crystal; space group; system; functional; remark; result; experimental value
CaBGeP; P4/nmm, #129; -; PBEsol; -; mean atomic volume 17.8 Å3/atom; -
titanium palladium silicide (TiPdSi2); P2_1/m, #11; (0 1 0) slab, 3.5 Å thick; PBEsol; -; work function Φ 4.62 eV; -
(0 1 0) PtNiGeSi surface; P2_1/m, #11; 3.5 Å thick; PBEsol; -; surface formation energy 1.30 J/m²; -
(1 1 0) cubic ZnTe surface; -; 6.6 Å thick; r²SCAN+D4; -; E_vac − E_CBM 3.57 eV; ZnTe (cubic, F-43m): electron affinity 3.5 eV
MnAuZn2; P4/mmm; (110) surface, 5.9 Å film; PBEsol; -; magnetic moment per atom 0.80 μB/atom; -
barium sulfide (Ba2S3); I4_1md, #109; -; PBE; -; "unit-cell parameter a 6.098 Å; cell length c 16.14 Å"; a = 6.112, c = 15.95 Å (experimental cell quoted from ICSD 70058)
(0 1 0) intermetallic LiZrNbCu surface; Pmm2, #25; 15.2 Å thick; PBE; -; "average nearest-neighbor distance 2.619 Å; separation of the film's two opposite outermost atomic planes 14.20 Å; minimum interatomic distance 2.375 Å"; -
ZrCS; C2/m; (010) surface, 5.4 Å film; PBE; -; surface formation energy 1.16 J/m²; -
intermetallic AuSn2In2; C222, #21; As_In (site 2 of 2), 25% As substitution; LDA; -; average DOS within approximately ±0.4 eV of the Fermi level 0.420 states/eV per atom; -
WMo3SeSTe6; Pm, #6; -; rev-vdW-DF2; doubtful; hole effective mass mh* harmonically averaged over directions 1.739 mₑ; -
intermetallic La2AlPt3; R-3m, #166; -; PW91; -; average DOS within approximately ±0.4 eV of the Fermi level 0.627 states/eV per atom; -
InGa3Se3S; P3m1, #156; neutral In_S, 32-atom supercell, referenced to the pure elements; PET-OMat-S+D3(BJ) (machine-learned potential); -; energy of formation 3.07 eV; -
tin copper oxide (SnCuO2); P4mm, #99; -; MACE-MPA-0 (machine-learned potential); doubtful: it includes the strain energy of another functional's geometry; formation energy from the elements -0.95 eV per atom; -
galena (PbS); Fm-3m, #225; -; PBEsol; -; "unit-cell parameter a 5.902 Å; mass density 7.730 g/cm³; average nearest-neighbor distance 2.951 Å; mean S–neighbor distance (6 nearest neighbors) 2.951 Å"; a = 5.92 Å (galena), density 7.6 g/cm³ (galena)
intermetallic Zr2FeCo3; R-3m, #166; Na_Zr, 12.5% Na substitution; PBE; -; "average DOS within approximately ±0.4 eV of the Fermi level 1.115 states/eV per atom; spin polarization near EF -31.73 %; net spin magnetic moment per cell 15.42 μ_B; highest spin magnetic moment among all atomic sites 2.156 μ_B"; -
(1 1 1) fluorite-type CoSi2 surface; -; 18.4 Å thick; PBE; -; work function Φ 5.13 eV; CoSi2 (Fm-3m): work function 4.4 eV (approximate mid-value of reported values)
Ni6GaSi; P4/mmm; Pt substituting for Ni (next to 4 Ga and 8 Ni), 1 in 24; MACE-MPA-0 (machine-learned potential); -; substitution energy E_sub -0.30 eV; -
InGaAlAs3; P3m1; (11-20) surface, 8.3 Å film; PBE; -; E_vac − E_CBM 3.92 eV; -
(0 0 1) tetragonal rutile VO2 surface; -; 7.0 Å thick; PBEsol; -; "average DOS within approximately ±0.2 eV of the Fermi level 0.473 states/eV per atom; spin polarization near EF 81.04 %; highest spin magnetic moment among all atomic sites 0.913 μ_B"; -
(10-10) ordered Sn0.5Ge0.5 surface; P6_3/mmc, #194; 6.7 Å thick; PBEsol; -; "average nearest-neighbor distance 2.849 Å; separation of the film's two opposite outermost atomic planes 5.695 Å; minimum interatomic distance 2.844 Å"; -
intermetallic K4PtPd; R-3m, #166; -; PBEsol; -; ΘD (elastic) 141.1 K; -
rhenium aluminum boride (Re2AlB2); Cmmm, #65; -; PET-MAD-S 1.6 (machine-learned potential); -; formation energy from the elements -0.31 eV per atom; -
W2Mo2S7Te; P3m1, #156; Cl_S (site 5 of 7), on 1 of 21 sublattice sites; r²SCAN+D3(BJ); doubtful; substitution energy E_sub 1.52 eV; -
PdTeSe; P3m1, #156; P_Se, 11.1% P substitution; LDA; -; average DOS within approximately ±0.4 eV of the Fermi level 0.431 states/eV per atom; -